ZnIn2Se4 (space group I-4) by DFT-r2SCAN -> unit-cell parameter a 5.748 Å, c-axis length 11.64 Å, ρ_calc 5.277 g/cc, average nearest-neighbor distance 2.511 Å, smallest first-neighbour distance of zinc 2.473 Å, longest Zn bond length in the first coordination shell 2.473 Å [experiment: a = 5.69, c = 11.4 Å (defect chalcopyrite, 298 K), density = 5.36 g/cm³ (direct experimental density, not x-ray)]
pyrochlore Y2Mn2O7, FM spin arrangement by PBE+U -> maximum spin magnetic moment on a single atom 3.093 Bohr magnetons
Nb2CuAl (space group #47), biaxial ε_∥ = -1%, (001) plane by WC -> atomic volume 15.4 A^3/atom
galena (PbS) by DFT-r2SCAN -> ν (Hill average) 0.266, polycrystalline longitudinal sound velocity 3.686 km s⁻¹, transverse acoustic velocity v_T in polycrystalline form 2.082 km s⁻¹, Debye temperature (elastic) 230.8 K [experiment: Poisson's ratio = 0.28 (galena, isotropic mean value for mineral), longitudinal speed of sound = 3460 m/s (NaCl type), transverse speed of sound = 2.05 km/s (from the shear modulus and density), Debye temperature = 227 K (cubic, single crystal)]
In3PAs2 (space group P3m1) by GFN1-xTB (tight binding) -> C44 13.92 GPa, ν (Hill average) 0.369, Vickers hardness H_V from an empirical formula 2.501 GPa, polycrystalline longitudinal sound velocity 3.881 km s⁻¹, transverse acoustic velocity v_T in polycrystalline form 1.770 km s⁻¹, Debye temperature (elastic) 196.8 K
zinc-blende GaBi (space group #216), biaxial ε_∥ = -3%, (110) plane by DFT-PBE -> atomic volume 32.3 A^3/atom
CoNiGeSi (space group #31), biaxial ε_∥ = -3.6%, (001) plane by DFT-PBEsol -> density of states within about 0.2 eV of the Fermi energy 0.408 states/eV per atom
ordered TiIn0.25Al0.75 (space group #65) by DFT-PBEsol -> atomic volume 16.4 A^3/atom
Ga4TeSe3 (space group P3m1), -1.5% uniaxial strain along [1-100] by DFT (LDA) -> calculated E_g (direct) 0.321 eV
ZrSi5N8 (space group #82), uniaxial strain ∥ [100]: +1.6%, transverse dimensions constant by DFT-PBE -> average nearest-neighbor distance 1.776 Å, smallest first-neighbour distance of nitrogen 1.721 Å, longest N bond length in the first coordination shell 1.841 Å
Ag3Cu2NiSn2 (space group R3m), at 12 GPa by DFT (LDA) -> atomic volume 14.4 A^3/atom
Pb2HfNbO6 (space group #160), under 9 GPa by DFT-PBE -> calculated bandgap energy 0.00 eV